{"formula": "rhombohedral ordered CdS0.6Se0.4", "sg": "R3m", "case": "+0.75% uniaxial deformation along [0001]", "xc": "PET-MAD-S 1.6 (machine-learned potential)", "volume [Å^3/atom]": 26.8}
{"formula": "trigonal GeBi2Sb2Te7", "sg": "P3m1", "case": "under biaxial strain of -1.6% in the (0001) plane", "xc": "optB88-vdW", "volume [Å^3/atom]": 34.0}
{"formula": "L12 MgAg3", "sg": "Pm-3m", "case": "+0.5% biaxial strain in the (001) plane", "xc": "TPSS", "volume [Å^3/atom]": 17.5, "experiment": "unstrained MgAg3 (Pm-3m): volume = 17.34 Å³/atom (diffraction)"}
{"formula": "monoclinic Ti7IrSi8 (titanium iridium silicide)", "sg": "Pm", "case": "under biaxial strain of -0.5% in the (001) plane", "xc": "PBEsol", "volume [Å^3/atom]": 14.3}
{"formula": "HfGeSiO6", "sg": "P2", "xc": "r2SCAN", "volume [Å^3/atom]": 17.9}
{"formula": "beta1-NiZn", "case": "under biaxial strain of +1% in the (001) plane", "xc": "PET-MAD-S 1.6 (machine-learned potential)", "volume [Å^3/atom]": 11.5, "experiment": "unstrained NiZn (P4/mmm): volume = 12.19 Å³/atom (diffraction)"}
{"formula": "rhombohedral PbGeSeTe", "sg": "R3m", "xc": "PBE", "volume [Å^3/atom]": 29.6}
{"formula": "tetragonal SrFe5O8 (strontium iron oxide)", "sg": "P4/m", "xc": "PBE+U", "volume [Å^3/atom]": 14.8}
{"formula": "tetragonal Te3MoO12", "sg": "P4/mmm", "xc": "PET-MAD-S 1.6 (machine-learned potential)", "volume [Å^3/atom]": 13.6}
{"formula": "Rb2SnF6", "sg": "P-3m1", "xc": "CHGNet 0.3.0 (machine-learned potential)", "volume [Å^3/atom]": 18.5}
{"formula": "sinoite (disilicon dinitride oxide)", "case": "under biaxial strain of -1.2% in the (001) plane", "xc": "PET-OMat-S (machine-learned potential)", "volume [Å^3/atom]": 11.9, "experiment": "unstrained Si2N2O (Cmc21): volume = 11.76 Å³/atom (diffraction)"}
{"formula": "tetragonal InGaPAs", "sg": "P-4m2", "xc": "PET-MAD-S 1.6 (machine-learned potential)", "volume [Å^3/atom]": 24.2}